Simulation summary

ordered Ta0.5Nb0.5Bi (Pc) / PET-OMAD-S (machine-learned potential) (remark: without LO-TO splitting) / ω_max(Γ): 219 cm-1
SnPbSeTe (P4/mmm), ε_biax = +1.2% in the (001) plane / GGA-PBE / strain perpendicular to the (001) plane: -0.174 %
CsRbHfF6 (cesium rubidium hafnium fluoride) (P3m1) / GW (G0W0 from PBE) / calculated minimum direct energy gap: 10.72 eV
ordered Ge0.25Si0.75 (P-6m2), ε_biax = +1.5% in the (11-20) plane / GGA-PBEsol (remark: doubtful: the gap is so narrow that the bands may be crossed or inverted) / calculated minimum direct energy gap: 0.564 eV
CsGeVO4 (Pnma) / PBE+U / unit-cell parameter a: 9.241 Å / unit-cell edge length b: 5.916 Å / c: 10.17 Å
PtRhCo2 (R-3m) / MACE-MPA-0 (machine-learned potential) / lowest Γ-point phonon frequency excluding acoustic modes (imaginary reported as negative): 71.16 cm-1
Hg7S4Se3 (R3m) / Stillinger-Weber (force field) (remark: without LO-TO splitting) / ω_max(Γ): 343 cm-1
CuP2BiSe6 (P-31c), under uniaxial strain of +0.75% in the [11-20] direction / PBE+D3(BJ) / unit-cell parameter a: 6.516 Å / c: 12.90 Å / crystal density: 5.627 g/cc / mean nearest-neighbour (NN) spacing: 2.331 Å / d_min(P–first shell): 2.214 Å / distance from phosphorus to the furthest atom in its first coordination sphere: 2.267 Å; vs expt.: unstrained CuP2BiSe6 (P-31c): a = 6.541, c = 13.263 Å (single crystal, 293 K, single-crystal X-ray diffraction)
calcite-type AlBO3 / GGA-PBEsol / bulk elastic modulus: 217 GPa; vs expt.: bulk modulus = 207.2 GPa (synchrotron powder XRD in a diamond anvil cell at room temperature)
HfMoN2 (P-6m2) / LAK / DOS near EF (about ±0.2 eV): 0.411 states/eV per atom / average Fermi velocity: 4.664 10⁵ m/s
Re3Co3Pt2 intermetallic (P-6m2), sheared by +2.25% between the [11-20] and [0001] axes / MACE-MPA-0 (machine-learned potential) / total energy per atom referenced to zero strain: 2.061 meV per atom / σ_shear: 2.169 GPa
half-Heusler TiNiSn (F-43m), +1.5% biaxial strain in the (001) plane / GGA-PBE / crystal density: 6.969 g/cc / mean nearest-neighbour (NN) spacing: 2.593 Å / d_min(Ni–first shell): 2.593 Å / distance from nickel to the furthest atom in its first coordination sphere: 2.593 Å / strain perpendicular to the (001) plane: -0.995 %; vs expt.: unstrained TiNiSn (AgAsMg type, F-43m): density = 7.14 g/cm³ (powder, X-ray density)
Hf2Zr2CN2 (R3m), +1.5% biaxial strain in the (0001) plane / GGA-PBEsol / unit-cell parameter a: 3.263 Å / c: 31.45 Å / crystal density: 9.952 g/cc / mean nearest-neighbour (NN) spacing: 2.264 Å / d_min(N–first shell): 2.239 Å / distance from nitrogen to the furthest atom in its first coordination sphere: 2.326 Å
Pb3Se2Te (C2/m), ε_biax = +1% in the (001) plane / HSE06@PBE / calculated energy band gap: 0.48 eV
Mn6CuAlC2 (manganese copper aluminum carbide) (P4/mmm) / GGA-PBE / DOS near EF (about ±0.2 eV): 0.714 states/eV per atom / electron spin polarization in an energy window around EF: -19.75 % / maximum local spin moment: 2.662 μ_B
RbAs (rubidium arsenide) (P212121), P = 3 GPa / RPBE / average volume per atom: 33.7 Å³/atom; vs expt.: RbAs (P212121) at ambient pressure: volume = 34.27 Å³/atom (diffraction)